[HSE06] germanium diselenide [#122], +3% equibiaxial strain in (110): calculated minimum direct energy gap = 2.751 eV; vs measured: unstrained GeSe2 (P21/c): band gap 2.74 eV (at an unstated temperature)
[PBEsol] Al3Ge2Mg3Zn [#189]: ΔE_f = -0.13 eV per atom